{"formula": "MgMoN2", "sg": "P63/mmc", "xc": "HSE", "theoretical largest Eg near the Fermi energy [eV]": 1.224, "theoretical occupied-unoccupied gap [eV]": 1.224}
{"formula": "Pt2AgSe4", "sg": "P2/m", "case": "neutral silver vacancy defect, 28-atom cell", "xc": "PBE0-1/3", "theoretical largest Eg near the Fermi energy [eV]": 1.053, "theoretical occupied-unoccupied gap [eV]": 0.000}
{"formula": "Na2MnZrSe4", "sg": "P2/m", "case": "neutral zirconium-on-manganese antisite defect, 32-atom cell", "xc": "HISS", "remark": "not the ground state", "theoretical largest Eg near the Fermi energy [eV]": 1.216, "theoretical occupied-unoccupied gap [eV]": 0.000, "M_tot per cell [μ_B]": 15, "highest spin moment of any atom [μ_B]": 4.663}
{"formula": "In4Al2P5Sb", "sg": "P1", "xc": "PBEsol+D3", "theoretical largest Eg near the Fermi energy [eV]": 0.500, "theoretical occupied-unoccupied gap [eV]": 0.500}
{"formula": "Sc4In3AlN8", "sg": "Pm", "case": "neutral Al-on-In antisite (site 2 of 3), 32-atom cell", "xc": "HLE16", "theoretical largest Eg near the Fermi energy [eV]": 1.366, "theoretical occupied-unoccupied gap [eV]": 1.366}
{"formula": "KFeFCl2", "sg": "P4/mmm", "case": "sulfur-for-fluorine substitution, 1 in 6", "xc": "HSE", "remark": "doubtful", "theoretical largest Eg near the Fermi energy [eV]": 1.714}
{"formula": "β-ZnP2", "sg": "P21/c", "case": "Br substituting for Zn (site 1 of 2), 1 in 16", "xc": "sX-LDA", "theoretical largest Eg near the Fermi energy [eV]": 0.909, "theoretical occupied-unoccupied gap [eV]": 0.000, "lab value": "undoped ZnP2 (beta, monoclinic, P21/c): band gap = 1.6 eV (exciton optical spectroscopy)"}
{"formula": "ZnTa2O6", "sg": "P42/mnm", "xc": "RS-DDH", "theoretical largest Eg near the Fermi energy [eV]": 4.755, "theoretical occupied-unoccupied gap [eV]": 4.755, "lab value": "ZnTa2O6 (Pbcn): band gap = 4.36 eV"}